* Y₂Cs₂S₃Te (space group P3m1, no. 156), (112̄0) facet, 6.2 Å film: PBEsol electron affinity 2.3 eV
* PtRu₅ (space group P6̄2m, no. 189), neutral antisite ruthenium on the platinum sublattice (Ru_Pt), 36-atom cell, Ru-rich: r²SCAN ΔEf -0.2 eV
* AlZnIr₂ (space group P4/mmm, no. 123): HSE06 mean density of states in a window of roughly ±0.4 eV centred on EF 0.190 states/eV per atom
* Yb4Rh7Sb6 (space group Im-3m), Pb substituting for Sb, 1 in 24: BEEF-vdW mean density of states in a window of roughly ±0.4 eV centred on EF 0.417 states/eV per atom
* Zn₂Cd₆SSe₇ (space group P3m1, no. 156), neutral antisite zinc on the cadmium sublattice (Zn_Cd) (site 3 of 6), 48-atom cell, from the pure elements: HSE06 ΔEf -0.2 eV
* Pd₂Pt₁₂MoV (space group I4/mmm, no. 139): HSE06 volume per atom 15 Å3/atom
* AuAg₃Rb₂Cs₂S₂Se₂ (space group P1, no. 1): PBEsol (remark: doubtful: it relaxed to a cell whose proportions differ from the given one's by over 8%) E_f -0.7 eV per atom
* Ru₇NiV₂Si₆ (space group Fmm2, no. 42): PET-OMat-S (machine-learned potential) polycrystalline shear modulus in the Voigt-Reuss-Hill approximation 79.79 GPa, E_Hill 214.5 GPa, highest zone-center phonon frequency of the computed cell 408.6 cm⁻¹, enthalpy of mixing ΔH_mix from the P4/mmm end members VRu₄Si₃ and VNi₄Si₃ 23.41 meV atom⁻¹, VRH Poisson's ratio 0.344, longitudinal wave velocity of the polycrystalline aggregate 6.303 km s⁻¹
* Bi₂AuPd₃Sb₆ (space group R3̄, no. 148), tin on the bismuth site (Sn_Bi), 1 in 8: r²SCAN substitution energy -0.1 eV
* GaAl4BN6 (space group P3), C substituting for N (site 1 of 4), 1 in 18: r²SCAN substitution energy 4.9 eV
* SnCdK₂S₄ (space group C2, no. 5), (100) facet, 10.6 Å film: r2SCAN+D3(BJ) electron affinity 3.7 eV
* cubic Cu₃N, niobium on the copper site (Nb_Cu), 1 in 24: r²SCAN (remark: doubtful) substitution energy 1.1 eV
* VInCd₂As₄ (space group I4̄, no. 82), molybdenum on the vanadium site (Mo_V), 1 in 4: HSE06 mean density of states in a window of roughly ±0.4 eV centred on EF 0.178 states/eV per atom
* VSiTe (space group P4/nmm, no. 129), 2D slab, 2 layers: r²SCAN mean density of states in a window of roughly ±0.2 eV centred on EF 0.563 states/eV per atom
* Cu₂CaSi (space group R3̄m, no. 166), (101̄0) facet, 3.5 Å film: PBEsol work function Φ 3.3 eV
* stishovite (SiO₂) (space group P4₂/mnm, no. 136): LDA calculated largest energy gap near the Fermi level 5.571 eV, calculated energy of the lowest unoccupied state relative to the highest occupied state 5.571 eV; vs experimental value: optical gap = 8.75 eV (single crystal, 290 K, optical absorption threshold)
* HfPd9Sn2 (space group P4/mmm), Al substituting for Sn, 1 in 4: PBEsol substitution energy -0.4 eV
* AgLaAsF, (100)-oriented film, about 8 Å thick (on the ordered crystal's own axes): WC work function Φ 3.6 eV
* Pt₃IrSr₄Si₄ (space group I4̄2m, no. 121): r²SCAN crystal density 6.940 g/cm^3, average nearest-neighbor distance 2.685 Å, lattice constant a 5.772 Å, c lattice constant 17.81 Å, average distance from Ir to its 4 nearest neighbors 2.416 Å, average distance from Pt to its 4 nearest neighbors 2.454 Å
* AlCoIrTa (space group P4mm, no. 99), niobium on the tantalum site (Nb_Ta), 1 in 8: PBEsol substitution energy 0.1 eV
* InCuPd₂ (space group P4/mmm, no. 123): LDA mean density of states in a window of roughly ±0.4 eV centred on EF 0.245 states/eV per atom
* Hg₂CdS₃ (space group C2, no. 5), neutral vacancy on the mercury sublattice (V_Hg), 24-atom cell, from the pure elements: r2SCAN+D3(BJ) ΔEf 2.2 eV
* SnSr₂Ba₂S₅ (space group Cm, no. 8): r²SCAN hole effective mass (harmonic mean over directions) 0.444 m_e, median optical excitation energy 5.110 eV
* LaKSiS₄ (space group P2₁, no. 4), lead on the potassium site (Pb_K), 1 in 4: r²SCAN substitution energy 3.4 eV
* HgBa₂Sb₂ (space group Cmc2₁, no. 36): PET-OMat-S (machine-learned potential) lowest q = 0 optical phonon frequency ν_opt (minus sign if imaginary) 30.96 cm⁻¹
* Au₅La₄Ca (space group P4/mmm, no. 123), (110) facet, 10.4 Å film: PET-OMAD-S (machine-learned potential) specific surface energy 0.7 J/m2
* Al₆PAsSb₄ (space group P1, no. 1), boron on the aluminum site (B_Al) (site 6 of 6), 1 in 24: HSE06 substitution energy 2.5 eV
* ZnCaPH (space group P6₃mc, no. 186), neutral vacancy on the hydrogen sublattice (V_H), 32-atom cell: r2SCANh (remark: doubtful) calculated largest energy gap near the Fermi level 0.661 eV
* CoZr₃Ge₂ (space group Pnma, no. 62): r²SCAN calculated band gap 0.0 eV
* NpAsS (space group P4/nmm, no. 129), (100) facet, 5.7 Å film: PBEsol net magnetization 1.1 μ_B/atom
* Mn₃WTi₂ (space group P4/mmm, no. 123), neutral vacancy on the manganese sublattice (V_Mn) (8-fold site), 24-atom cell, from the pure elements: PET-OMat-S (machine-learned potential) ΔEf 2.0 eV
* PuBr₃ (space group Cmcm, no. 63), 2D slab, 1 layer: rVV10+SOC (remark: doubtful) work function Φ 5.6 eV